DFT results

* Ta3SiC in Cmcm: rVV10 theoretical energy band gap 0.00 eV
* MgCd5SeTe5 in P3m1: HSE theoretical energy band gap 1.58 eV
* EuPd3B (europium palladium boride) in Pm-3m: HISS theoretical energy band gap 0.00 eV
* BaTi2GaO6 in Cm: GGA-PBEsol theoretical energy band gap 0.00 eV
* NiGa2P3 (nickel gallium phosphide) in Cm: r²SCAN theoretical energy band gap 0.00 eV
* Zn2PN3 in Cmc21, under biaxial strain of +2% in the (001) plane: DSH theoretical energy band gap 4.34 eV [measured: Zn2PN3 (Cmc21): optical gap = 3.7 eV (at an unstated temperature, by diffuse reflectance spectroscopy, on a powder)]
* SiCl4 (tetrachlorosilane) in I-43m, in the SiBr4 lattice: r2SCAN+D3(BJ) theoretical energy band gap 6.47 eV
* InAl4AsSb4 in Imm2: B3LYP theoretical energy band gap 1.90 eV
* Hf2ZrSiC4 in P3m1, P3m1 chemical order, 10% hetero-pairs: r²SCAN theoretical energy band gap 1.31 eV
* GaBPAs in R3m, under biaxial strain of +2.4% in the (0001) plane: r²SCAN theoretical energy band gap 1.14 eV
* SrCoPdO6 (strontium cobalt palladium oxide) in P-31m: WC theoretical energy band gap 0.00 eV
* chalcopyrite copper aluminum telluride, +3% biaxial strain in (001), no Poisson relaxation: TM theoretical energy band gap 1.12 eV [measured: unstrained CuAlTe2 (chalcopyrite, I-42d): band gap = 2.06 eV (300 K)]
* RbSrCl3 (rubidium strontium chloride) in P4/mbm: PBE0 theoretical energy band gap 6.92 eV
* Ta-Nb-Ni-Al compound TaNb2Ni2Al7 in Cm, +3% [010] uniaxial strain: r²SCAN theoretical energy band gap 0.00 eV
* Ti5B6 (titanium boride) in Cmmm: mBEEF theoretical energy band gap 0.00 eV
* C5H5Cl3Hf in P21/m, at p = 1.5 GPa: r2SCANh theoretical energy band gap 4.77 eV
* Sr2AlNbO6 (strontium aluminum niobate) in C2/m: HSE theoretical energy band gap 4.59 eV
* CSe2 in P-3m1: SG4 theoretical energy band gap 0.00 eV
* Cs4RbAuO2Se in P4/mmm: DFT-LDA theoretical energy band gap 1.01 eV
* Nb4B2PtSe in P-6m2: MS-PBEl theoretical energy band gap 0.00 eV
* ZrTiSe4 in P2/m: r2SCAN+D3(BJ) (remark: doubtful: the gap is so narrow that the bands may be crossed or inverted) theoretical energy band gap 0.03 eV
* GaSeS in Pmna: r²SCAN theoretical energy band gap 1.67 eV
* Ba2IrScO6 (barium iridium scandium oxide) in P4/mmm, P4/mmm chemical order, 67% hetero-pairs: GGA-PBEsol theoretical energy band gap 0.00 eV
* TiSnSSe3, 2D slab: DFT-LDA theoretical energy band gap 0.00 eV